When unstrained Ta2SrBa3O9 (P-3m1) is measured, a = 5.95, c = 7.47 Å (powder). Calculations on Ta2SrBa3O9 [P-3m1] ((11-20)-plane biaxial strain: +0.8%) with DFT-PBEsol yield a lattice constant a of 5.936 Å, a lattice constant c of 7.682 Å, a density of 7.171 g/cm³, a mean distance to the nearest neighbour of 2.167 Å, a shortest distance from Sr to its first shell of neighbours of 2.382 Å and a longest distance from Sr to its first shell of neighbours of 2.400 Å.
Calculations on CoNi2Cu2 [R3m] with DFT-PBEsol yield a lattice constant a of 2.467 Å, a lattice constant c of 30.49 Å, a density of 9.407 g/cm³, a mean distance to the nearest neighbour of 2.447 Å, a shortest distance from Co to its first shell of neighbours of 2.418 Å and a longest distance from Co to its first shell of neighbours of 2.518 Å.
In the lab, PbBaO3 (Pm-3m) shows a = 4.273 Å (cubic perovskite) and a density of 8.3 g/cm³ (perovskite). With DFT-PBEsol, we obtain for cubic perovskite PbBaO3 a lattice constant a of 4.285 Å, a density of 8.287 g/cm³ and a mean distance to the nearest neighbour of 2.320 Å.
With DFT-PBEsol, we obtain for SnMg2SiN4 [I-4] a lattice constant a of 4.711 Å, a lattice constant c of 8.798 Å, a density of 4.277 g/cm³, a mean distance to the nearest neighbour of 1.885 Å, a shortest distance from N to its first shell of neighbours of 1.765 Å and a longest distance from N to its first shell of neighbours of 1.765 Å.